{"compound": "wurtzite-derived orthorhombic ZnSnN2", "space_group": "No. 33", "method": "r2SCAN+rVV10", "volume [Å³ per atom]": 13.4}
{"compound": "Mg2Rh3Si", "space_group": "Cmmm", "method": "DFT (r2SCAN)", "volume [Å³ per atom]": 13.8}
{"compound": "Nb3WS8", "space_group": "No. 160", "method": "r2SCAN+rVV10", "volume [Å³ per atom]": 19.2}
{"compound": "IrSi2", "space_group": "No. 225", "method": "DFT (r2SCAN)", "volume [Å³ per atom]": 15.2}
{"compound": "ErPtSi", "space_group": "No. 62", "method": "DFT (r2SCAN)", "volume [Å³ per atom]": 18.1}
{"compound": "W3Ru5B2", "space_group": "P2/m", "system": "no spin", "method": "DFT (r2SCAN)", "volume [Å³ per atom]": 12.8}
{"compound": "K2MoF5", "space_group": "No. 62", "method": "r2SCAN+rVV10", "volume [Å³ per atom]": 15.8}
{"compound": "Cs2WSe4", "space_group": "No. 62", "method": "r2SCAN+rVV10", "volume [Å³ per atom]": 36.1}
{"compound": "Nd3BiO6", "space_group": "No. 206", "method": "DFT (r2SCAN)", "volume [Å³ per atom]": 17.2}
{"compound": "Cs2KZrOF5", "space_group": "No. 107", "method": "DFT (r2SCAN)", "volume [Å³ per atom]": 20.1}
{"compound": "Y2OsC2", "space_group": "No. 62", "method": "DFT (r2SCAN)", "volume [Å³ per atom]": 16.2}
{"compound": "CaFeAsO5", "space_group": "No. 2", "method": "r2SCAN+U", "volume [Å³ per atom]": 11.4}
{"compound": "hcp Cd", "space_group": "P63/mmc", "measured": "volume = 21.59 Å³/atom (diffraction)", "method": "r2SCAN+rVV10", "volume [Å³ per atom]": 21.4}
{"compound": "PbGe7", "space_group": "No. 215", "method": "r2SCAN+rVV10", "volume [Å³ per atom]": 24.6}
{"compound": "ordered Cd0.8Zn0.2Se", "space_group": "No. 82", "method": "DFT (r2SCAN)", "volume [Å³ per atom]": 27.4}
{"compound": "Ag4TeSe2", "space_group": "P1", "method": "r2SCAN+rVV10", "volume [Å³ per atom]": 22.4}